compound, space group, case, functional, remark, result, measured
tetragonal GeLaRu, P4/nmm, -, r²SCAN, -, V/N 22.2 A^3/atom, -
trigonal Lu2O2Te, P-3m1, biaxially strained by +1% in the (10-10) plane, GGA-PBEsol, -, V/N 17.6 A^3/atom, -
rhombohedral IrKS2, R3m, uniaxial strain ∥ [0001]: +3%, SOGGA11-X, -, "computed minimum direct band gap 4.466 eV; strain-induced change in total energy 5.353 meV atom⁻¹; uniaxial stress (+ tensile, − compressive) 2.754 GPa", -
trigonal AlNaSe2, P-3m1, -, RPA@r2SCAN, -, enthalpy of formation -1.26 eV atom⁻¹, -
BeCdGe2As4, I-4, -, GGA-PBEsol, doubtful, effective mass of electrons 0.20 m_0, -
orthorhombic N5PRb2, Fmmm, -, GGA-PBEsol, -, average ε∞ 2.848; long-wavelength index of refraction (isotropic average) 1.688, -
cubic CuHfInPd, F-43m, -, HSE03, -, DOS within ~0.2 eV of EF 0.307 states/eV per atom; mean carrier speed at the Fermi energy 5.982 10⁵ m/s; Voigt–Reuss–Hill shear modulus 45.72 GPa; Hill Young's modulus EH 123.7 GPa; elastic stiffness c11 166.1 GPa; elastic stiffness c12 126.6 GPa, -
orthorhombic C2HfV2, Immm, -, PBEsol+DMFT, -, maximum long-time d-shell magnetic moment in the paramagnetic phase 0.098 μ_B; largest instantaneous d-electron local moment 1.747 μ_B; quasiparticle mass enhancement 1/Z 1.155, -
CaCdBi2S4Br2, C2/m, -, r²SCAN, -, V/N 26.5 A^3/atom, -
tetragonal AuNNi2Zn, P4/mmm, -, PBEsol+DMFT, -, maximum long-time d-shell magnetic moment in the paramagnetic phase 0.079 μ_B; largest instantaneous d-electron local moment 1.023 μ_B; quasiparticle mass enhancement 1/Z 1.370, -
tetragonal As2CuGa3Te2, P-4m2, -, HISS, -, V/N 24.7 A^3/atom, -
rhombohedral F6HgPd, R-3, -, PBEsol+U, -, effective mass of electrons 3.05 m_0, -
Hg3NI3, Pm, -, HSE, -, V/N 31.9 A^3/atom, -
tetragonal CaF4Rb2, I4/mmm, -, r2SCAN+D3(BJ), doubtful, hole conductivity effective mass (directional harmonic mean) 5.241 m_0, -
monoclinic La6PSbSe4, C2/m, fixed La6AsPSe4 cell, WC, -, DOS within ~0.4 eV of EF 0.489 states/eV per atom, -
orthorhombic N2OSi2, Cmc2_1, -, HSE06+BSE, -, binding energy E_bind of the lowest momentum-direct exciton 0.515 eV; index of refraction at 589 nm (excitons included) 1.868, "refractive index 1.74 (at 589 nm, least principal value)"
rhombohedral Ba4BrHN2, R-3m, -, GGA-PBEsol, without LO-TO splitting, maximum zone-center phonon frequency (no LO-TO splitting) 717 cm-1, -
orthorhombic Al2O5Si, Cmcm, -, r2SCAN+D3(BJ), -, static relative permittivity 11.0, "Al2O5Si (sillimanite, Pnma): static permittivity 9.29"
In3P2As, P-3m1, -1% uniaxial strain along [0001], MS-B86bl, -, computed VBM–CBM gap 0.00 eV, -
trigonal GeSb4Te7, -, uniaxial strain ∥ [1-100]: +2.4%, r2SCAN+rVV10, -, V/N 31.9 A^3/atom, -
orthorhombic CaLi2Rb2Se4Zn, C222, -, r²SCAN, -, minimum optical phonon frequency ω_min at the Γ point (imaginary modes negative) 45.09 cm-1; average ε∞ 4.022; long-wavelength index of refraction (isotropic average) 2.006, -
tetragonal CuHfSc2, P4/mmm, uniaxial strain ∥ [001]: +0.5%, r²SCAN, -, cell parameter a 3.160 angstrom; lattice parameter c 8.062 angstrom; mass density 6.848 g/cm^3; average nearest-neighbour interatomic distance 2.903 angstrom; shortest bond length from Sc to its first coordination sphere 2.817 angstrom; d_max from Sc to its first coordination shell 3.432 angstrom, -
gamma′-Co3Ti, -, biaxially strained by +1.5% in the (001) plane, SOGGA, -, DOS within ~0.2 eV of EF 1.257 states/eV per atom; mean carrier speed at the Fermi energy 2.313 10⁵ m/s; spin polarisation of the electronic states near the Fermi level -53.88 %; highest spin magnetic moment among all atomic sites 1.066 μ_B; strain-induced change in total energy 3.357 meV atom⁻¹; half-trace of the in-plane stress tensor (compression negative) 3.432 GPa, -
orthorhombic BiIn2O6Sb, Pmn2_1, -, MACE-MPA-0 (machine-learned potential), -, V/N 14.1 A^3/atom, -
TaRu5, P-62m, -, PET-OMAD-S (machine-learned potential), -, V/N 14.0 A^3/atom, -
orthorhombic C3Si2Zr, Imm2, biaxially strained by -1.2% in the (100) plane, HSE, -, d_max from Zr to its first coordination shell 2.196 angstrom; ε⊥ (normal to the (100) plane) 0.525 %, -
hexagonal Cd2Sc, P6/mmm, -, r²SCAN, -, enthalpy of formation -0.28 eV atom⁻¹, -
tetragonal AsBa2, I4/mmm, -, HSE, -, computed VBM–CBM gap 0.00 eV, -
trigonal CsKNaSb, P-3m1, uniaxial strain ∥ [11-20]: -4.5%, PET-OMat-S (machine-learned potential), -, minimum optical phonon frequency ω_min at the Γ point (imaginary modes negative) 28.78 cm-1, -
chalcopyrite As2GeZn, -, biaxially strained by +2.4% in the (110) plane, HSE, -, computed minimum direct band gap 0.657 eV; strain-induced change in total energy 11.87 meV atom⁻¹; half-trace of the in-plane stress tensor (compression negative) 3.377 GPa, "unstrained As2GeZn (chalcopyrite, I-42d): band gap 1.15 eV (300 K)"
rhombohedral Mg2S2Se3Zn3, R3m, -, PET-OMat-S (machine-learned potential), -, V/N 23.5 A^3/atom, -
tetragonal Ca2F7K3, I4/mmm, -, HSE, -, computed minimum direct band gap 8.176 eV, -